Simulation summary

* Mn₃CdTe₄ [P-3m1, trigonal]: MACE-MPA-0 (machine-learned potential) C44 14.48 GPa
* BiAuCa [F-43m, cubic]: PBE+D3 calculated band gap 0.00 eV
* GeSi₅ [P3m1, trigonal]: MACE-MPA-0 (machine-learned potential) formation energy 0.01 eV per atom
* Mo₂Ti₂C₃ [R3m, rhombohedral]: PET-OMat-S (machine-learned potential) incompressibility 215 GPa
* TaSi₂C₃ [P3m1, trigonal], -2.4% biaxial strain in the (0001) plane, other dimensions held: DFT (PBEsol) D(E) averaged from about 0.4 eV below to about 0.4 eV above EF 0.221 states/eV per atom, E_strain 22.44 meV per atom, mean in-plane stress σ∥ (positive = tensile) -13.55 GPa
* GaIn₂P₂Sb [P3m1, trigonal]: r2SCAN+rVV10 (remark: doubtful: it includes the strain energy of another functional's geometry) formation energy -0.22 eV per atom
* Hg₂SSe [R3m, rhombohedral]: DFT (PBEsol) atomic volume 27.2 Å³/atom
* GaAlIn₄N₃P₃ [P3m1, trigonal]: DFT (LDA) D(E) averaged from about 0.4 eV below to about 0.4 eV above EF 0.087 states/eV per atom
* SnZr₂HfO₈ [Amm2, orthorhombic], -0.5% biaxial strain in the (010) plane: DFT (PBE) calculated direct band gap 2.824 eV
* Cu₄LiPAs₂ [P4/mmm, tetragonal]: PET-OMAD-S (machine-learned potential) (remark: without LO-TO splitting) ω_max(Γ) 546 cm-1
* In₇Li [P-6m2, hexagonal]: DFT (PBEsol) atomic volume 24.4 Å³/atom
* HAlO2, sheet, +2.4% uniaxial strain in its plane, at right angles to a shortest lattice vector: revPBE direction-averaged hole mass mh (harmonic mean) 0.781 mₑ, E_strain 3.325 meV per atom, uniaxial membrane stress (negative in compression) 3.166 N/m
* In₂Cu₂S₃Se [C2, monoclinic]: PET-OMAD-S+D3(BJ) (machine-learned potential) (remark: without LO-TO splitting) ω_max(Γ) 324 cm-1
* tetragonal zirconium oxysulfide, -2% uniaxial strain along [110]: DFT (r2SCAN) lowest q = 0 optical phonon frequency ν_opt (minus sign if imaginary) 165.7 cm-1
* TiNb2N3 [C2/m], +0.5% biaxial strain in the (001) plane: DFT (PBEsol) lattice constant a 10.24 Å, lattice parameter b 3.055 Å, c 8.646 Å, crystal density 7.505 g/cm3, ⟨dNN⟩ 2.132 Å, smallest first-neighbour distance of titanium 2.104 Å
* MgCdZnO3 [P21]: vdW-DF-C09 (remark: doubtful: it includes the strain energy of another functional's geometry) formation energy -1.88 eV per atom
* HgCdBr₂I₂ [P-4m2, tetragonal], -1.5% biaxial strain in the (001) plane: PBE+D3(BJ) atomic volume 36.4 Å³/atom
* Sn4S5Se3 [Pm]: PBE+D3(BJ) atomic volume 23.7 Å³/atom
* Mo₂W₃HfN₆ [C2/m, monoclinic], at 6 GPa: DFT (PBE) atomic volume 10.3 Å³/atom
* Si₂O₃H₂ [R-3, rhombohedral]: r2SCAN+D3(BJ) electron effective mass m* 1.25 mₑ
* PtNi4Zn5 [C2/m], -1.5% uniaxial strain along [100]: DFT (PBEsol) lattice constant a 7.544 Å, lattice parameter b 3.838 Å, c 8.375 Å, crystal density 10.45 g/cm3, ⟨dNN⟩ 2.472 Å, smallest first-neighbour distance of nickel 2.446 Å
* V₃HfS₄O₄ [Cmmm, orthorhombic], on the lattice of HfW3S4O4: DFT (PBE) magnetization M 0.24 μB/atom
* PdCo [Cmmm, orthorhombic], -2% uniaxial strain along [001]: DFT (PBEsol) longest Co bond length in the first coordination shell 2.736 Å, strain averaged over the two transverse directions 0.829 %
* rhombohedral antimony, +2% biaxial strain in the (0001) plane: DFT (PBE) lattice constant a 4.467 Å, c 11.24 Å, crystal density 6.247 g/cm3, ⟨dNN⟩ 2.980 Å, smallest first-neighbour distance of antimony 2.980 Å, longest Sb bond length in the first coordination shell 2.980 Å; vs experiment: unstrained Sb (antimony, A7 (arsenic type), R-3m): density = 6.7 g/cm³; unstrained Sb (rhombohedral, R-3m): a = 4.31, c = 11.25 Å
* Hg₄Ni [Im-3m, cubic], at 3 GPa: DFT (r2SCAN) lowest q = 0 optical phonon frequency ν_opt (minus sign if imaginary) 32.97 cm-1
* NiCoFeMn [Pmm2, orthorhombic], +1.6% biaxial strain in the (001) plane, other dimensions held: PET-OMat-S (machine-learned potential) E_strain 5.644 meV per atom, mean in-plane stress σ∥ (positive = tensile) 5.348 GPa
* AgRe₂ [Fmmm, orthorhombic]: DFT (PBEsol) D(E) averaged from about 0.2 eV below to about 0.2 eV above EF 0.617 states/eV per atom, mean carrier speed at the Fermi energy 6.602 10⁵ m/s, free-carrier plasma energy averaged over all directions 7.241 eV, (ρλ)_avg over directions 6.963 10⁻¹⁶ Ω m²
* InSc₄N₅ [R-3m, rhombohedral], -1% biaxial strain in the (0001) plane: DFT (PBE) electron effective mass m* 0.37 mₑ
* SnZr₂GeO₈ [Cmm2, orthorhombic]: DFT (LDA) calculated band gap 2.59 eV
* hexagonal-diamond germanium [P6₃/mmc, hexagonal], -0.5% uniaxial strain along [11-20]: PET-MAD-S 1.6 (machine-learned potential) (remark: without LO-TO splitting) ω_max(Γ) 291 cm-1; vs experiment: unstrained Ge (4-layer polytype, P63/mmc): highest zone-centre phonon = 299 cm⁻¹ (powder, Raman)
* SnGeTe₂ [R3m, rhombohedral]: DFT (LDA) formation energy -0.18 eV per atom
* SrMg2Sb2 [P-3m1]: PBE+D3(BJ) electron effective mass m* 0.29 mₑ